compound & symmetry & system & experimental value & functional & remark & result \\
\hline
YCu2InO4 & P-3m1 & - & - & HSE06 & - & calculated smallest direct gap 2.812 eV \\
InGa2As3 & P3m1 & - & - & PBEsol & - & lattice constant a 4.104 Å; lattice constant c 10.09 Å; density 5.405 g/cm³; mean distance to the nearest neighbour 2.478 Å; shortest distance from As to its first shell of neighbours 2.444 Å; longest distance from As to its first shell of neighbours 2.629 Å \\
ordered Sc0.5In0.5N & R-3m & -3% uniaxial strain along [0001] & - & PBEsol & - & mean transverse strain 0.667 % \\
CrTaO4 & Cmmm & - & CrTaO4 (alloy, P42/mnm): shear modulus 107 GPa, Young's modulus 268 GPa & PET-OMat-S (machine-learned potential) & - & shear modulus (Hill average) 94.02 GPa; Young's modulus (Hill average) 244.5 GPa; Poisson's ratio (Hill average) 0.300; longitudinal speed of sound in a polycrystal 6.724 km/s; transverse speed of sound in a polycrystal 3.594 km/s; elastic Debye temperature 532.7 K \\
Al6TeSe3S2 & - & sheet, on the lattice of Ga6TeSe3S2 & - & PBEsol & - & mean distance to the nearest neighbour 2.419 Å; height between the outermost atoms 4.970 Å; mean distance from the Al site to its 4 nearest neighbours 2.479 Å \\
tetragonal WSi2 & I4/mmm & -3% uniaxial strain along [100] & unstrained WSi2 (I4/mmm): volume 13.48 Å³/atom (diffraction) & LAK & - & volume 13.2 Å³ per atom \\
ordered In0.5Ga0.25Al0.25P & I-4 & +2% biaxial strain in the (100) plane & - & PBE0@PBE & - & calculated smallest direct gap 2.682 eV \\
In2GaN3 & Cm & -0.5% biaxial strain in the (010) plane & - & PBEsol & doubtful: the gap is so narrow that the bands may be inverted & hole mass (harmonic mean over directions) 0.090 m_e \\